{"compound": "TiWN", "space_group": "P4/nmm", "method": "PET-MAD-S 1.6 (machine-learned potential)", "remark": "without LO-TO splitting", "highest Γ-point phonon frequency [cm^-1]": 554}
{"compound": "hcp Y", "space_group": "P63/mmc", "method": "AM05", "remark": "without LO-TO splitting", "highest Γ-point phonon frequency [cm^-1]": 153}
{"compound": "LuRu2Sn", "space_group": "Fm-3m", "method": "PET-OMAD-S (machine-learned potential)", "remark": "without LO-TO splitting", "highest Γ-point phonon frequency [cm^-1]": 172}
{"compound": "epsilon-FeSi", "space_group": "P213", "system": "at 12 GPa", "method": "PBEsol", "remark": "without LO-TO splitting", "highest Γ-point phonon frequency [cm^-1]": 515, "experimental value": "FeSi (cubic B20, P213) at ambient pressure: highest zone-centre phonon = 454 cm⁻¹ (single crystal, 4 K, far-infrared reflectivity)"}
{"compound": "B2AsSb", "space_group": "P-4m2", "method": "LAK", "remark": "without LO-TO splitting", "highest Γ-point phonon frequency [cm^-1]": 677}
{"compound": "CuInTe2", "space_group": "I-42d", "method": "PET-OMAD-S (machine-learned potential)", "remark": "without LO-TO splitting", "highest Γ-point phonon frequency [cm^-1]": 182}
{"compound": "ordered Ga0.5Al0.5N", "space_group": "P3m1", "system": "+1% (0001) biaxial strain", "method": "PBEsol", "remark": "without LO-TO splitting", "highest Γ-point phonon frequency [cm^-1]": 692}
{"compound": "NiRuCu2", "space_group": "I4/mmm", "method": "MACE-MPA-0 (machine-learned potential)", "remark": "without LO-TO splitting", "highest Γ-point phonon frequency [cm^-1]": 247}
{"compound": "rocksalt PbSe", "method": "LDA", "remark": "without LO-TO splitting", "highest Γ-point phonon frequency [cm^-1]": 65, "experimental value": "zone-centre TO phonon = 44 cm⁻¹ (300 K)"}
{"compound": "ordered Mo0.5W0.5Al3", "space_group": "P4/mmm", "method": "EAM (force field)", "remark": "doubtful: it relaxed to a cell whose proportions differ from the given one's by over 8%; without LO-TO splitting", "highest Γ-point phonon frequency [cm^-1]": 276}
{"compound": "GaAlP2", "space_group": "P-4m2", "method": "PBEsol", "remark": "without LO-TO splitting", "highest Γ-point phonon frequency [cm^-1]": 434}
{"compound": "MgPbSe2", "space_group": "R-3m", "method": "PBEsol", "remark": "without LO-TO splitting", "highest Γ-point phonon frequency [cm^-1]": 217}
{"compound": "zinc-blende SiGe", "space_group": "F-43m", "system": "-2.4% biaxial strain in the (001) plane, other dimensions held", "method": "PBEsol", "remark": "without LO-TO splitting", "highest Γ-point phonon frequency [cm^-1]": 432, "experimental value": "Si0.5Ge0.5 (diamond-type random alloy, Fd-3m): highest zone-centre phonon = 490 cm⁻¹ (film, 300 K, Raman scattering)"}
{"compound": "reidite (ZrSiO4)", "method": "PET-OMAD-S (machine-learned potential)", "remark": "without LO-TO splitting", "highest Γ-point phonon frequency [cm^-1]": 867, "experimental value": "highest zone-centre phonon = 887 cm⁻¹ (298 K, Raman)"}
{"compound": "TiRuAl", "space_group": "I4mm", "method": "MACE-MPA-0 (machine-learned potential)", "remark": "without LO-TO splitting", "highest Γ-point phonon frequency [cm^-1]": 307}
{"compound": "WSi", "space_group": "Pm-3m", "method": "PBE", "remark": "without LO-TO splitting", "highest Γ-point phonon frequency [cm^-1]": 271}